Hg$_2$Mg$_4$S$_3$Se$_3$ [P3m1]; DFT-LDA; V/N 24.4 Å3/atom
RbKCa2As2 [P4mm]; DFT (PBEsol); V/N 33.4 Å3/atom
La2AgCd3 [P-6m2], at 1.5 GPa; HSE06 hybrid DFT; V/N 25.5 Å3/atom
In$_2$B$_3$P$_5$ [Imm2]; DFT (PBEsol); V/N 15.7 Å3/atom
Y3PdAg2 [P4/mmm]; HSE06 hybrid DFT; V/N 23.3 Å3/atom
β-plumbic oxide [P4$_2$/mnm]; PET-OMAD-S (machine-learned potential); V/N 14.3 Å3/atom [experiment: volume = 13.87 Å³/atom (diffraction)]
NbNi$_2$Si$_2$ [I4/mmm]; HSE06 hybrid DFT; V/N 12.6 Å3/atom
BeSe (beryllium selenide) [P4/nmm], under uniaxial strain of +0.5% in the [100] direction; r2SCAN+D3(BJ); V/N 18.5 Å3/atom
MgLuYAl [F-43m]; N12-SX; V/N 23.9 Å3/atom
rock-salt GaN [Fm-3m]; DFT (PBEsol); V/N 9.4 Å3/atom [experiment: GaN (P63mc): volume = 11.52 Å³/atom (diffraction)]
AuNi$_5$ [Cmmm]; HSE06 hybrid DFT (remark: doubtful: the cell isn't fully relaxed); V/N 12.4 Å3/atom
GaAl$_2$PAs$_2$ [P3m1], pressure: 2 GPa; PET-OMAD-S (machine-learned potential); V/N 21.4 Å3/atom